DFT results

Compound; Symmetry; System; Method; Result; measured
In4SSe2Te; P3m1, #156; -; PET-MAD-S 1.6+D3(BJ) (machine-learned potential); volume per atom 29.8 Å³/atom; -
AgO6SbTi2; R3, #146; -; GGA-PBE; ΔE_f -2.14 eV/atom; -
Br2Ca4NSb; I-4m2, #119; at 2 GPa; PET-OMAD-S (machine-learned potential); volume per atom 24.6 Å³/atom; -
V-Au-Cu compound VAu2Cu; Fmmm, #69; -; GGA-PBE; "lattice constant a 5.698 angstrom; b-axis length 5.732 angstrom; unit-cell parameter c 15.54 angstrom"; -
Hf2Ti3N5; R-3m; +2% biaxial strain in the (0001) plane, other dimensions held; RPBE; mean density of states in a window of roughly ±0.2 eV centred on E_F 0.410 states/eV per atom; -
niobium tantalum silicide (NbTa3Si4); Pmm2, #25; -; GGA-PBE; mean density of states in a window of roughly ±0.2 eV centred on E_F 0.352 states/eV per atom; -
lead germanide (PbGe); F-43m, #216; -; GGA-PBEsol; "density 7.397 g cm⁻³; average nearest-neighbor distance ⟨d_NN⟩ 2.732 angstrom; lattice constant a 6.310 angstrom; average nearest-neighbor distance at the 4-coordinate Pb site 2.732 angstrom"; -
Zr2Se3S; -; sheet; DFT-LDA; m_e* 0.33 m_e; -
cubic TeZn; -; -1% biaxial strain in the (001) plane; SevenNet-0 (machine-learned potential); volume per atom 29.3 Å³/atom; unstrained TeZn (F-43m): volume 28.08 Å³/atom (diffraction)
CuPt-ordered AsIn2P; -; -; RPBE; calculated direct band gap 0.187 eV; -
scandium aluminum nitride (Sc7AlN8); R-3m, #166; -; GGA-PBE; volume per atom 11.2 Å³/atom; -
Ga2SeTe; R3m, #160; -; rSCAN; m_e* 0.14 m_e; -
Cr5FeSe3Te3; P3m1, #156; -; GGA-PBEsol; volume per atom 18.4 Å³/atom; -
Pt-Ga compound Pt2Ga3; P-3m1, #164; -; AM05; ΔE_f -0.60 eV/atom; -
ClNPd2; P-4m2, #115; on the lattice of Pt2NCl; GGA-PBEsol; "single-crystal elastic constant C44 12.74 GPa; Voigt-Reuss-Hill Poisson ratio ν_VRH 0.396; longitudinal sound velocity v_l (polycrystalline) 4.583 km s⁻¹; polycrystalline transverse sound velocity 1.900 km s⁻¹; Debye temperature Θ_D from the average sound velocity 259.5 K"; -
beta-N4Si3; -; -; GFN1-xTB (tight binding); m_e* 1.26 m_e; N4Si3 (amorphous): electron mass 0.5 m_e (film, approximate value)